ordered MgSn0.5Si0.5O3 (R3, rhombohedral), Fe-on-Si substitution, 1 in 4 by DFT-PBEsol => energy of substitution 5.01 eV
BaSrCoMnO5 (Pmmm, orthorhombic) by DFT-HSE06 => calculated band gap 0.00 eV
ordered TiSi0.75Ge0.25 (Fmmm, orthorhombic), Zr-on-Ti substitution (site 2 of 2), 1 in 16 by DFT-r2SCAN => a 7.330 Å, unit-cell parameter b 7.598 Å, lattice parameter c 8.637 Å, average bond length at the dopant site (12 nearest neighbors) 2.847 Å, per-atom volume change ΔV/V_0 1.619 %
tetragonal PbTiO3 (P4mm), N substituting for O (1-fold site), 16.7% N by DFT-HSE06 (remark: doubtful) => total spin moment per cell 1 μB
(11-20) InAlO3 surface (R3c, rhombohedral), 5.2 Å film by DFT-PBEsol => mean NN distance 1.916 Å, film thickness (nucleus to nucleus) 4.345 Å, min. internuclear distance 1.838 Å
ordered CdTe0.5Se0.5 (P-4m2, tetragonal) by bond-order (force field) => G_H 18.78 GPa, Hill-averaged Young's modulus 49.27 GPa, mixing energy relative to CdTe and CdSe in the F-43m structure 8.488 meV per atom, ν_H 0.312, polycrystalline longitudinal sound velocity 3.426 km s⁻¹, speed of sound (shear waves, polycrystal) 1.792 km s⁻¹
TaAlB4 (Pmmm, orthorhombic), Pb-on-Al substitution, 1 in 4 by DFT-PBEsol (remark: doubtful: it includes the strain energy of another functional's geometry) => energy of substitution 5.69 eV
Ru2GeSi (P21), (100) surface, 9.6 Å film by PBE0+D3(BJ) (remark: doubtful: the run may have ended in a false, metastable or unconverged electronic or spin state) => calculated band gap 0.00 eV [experimental value: bulk RuSi0.5Ge0.5 (alloy, P213): band gap = 0.2 eV (electrical transport)]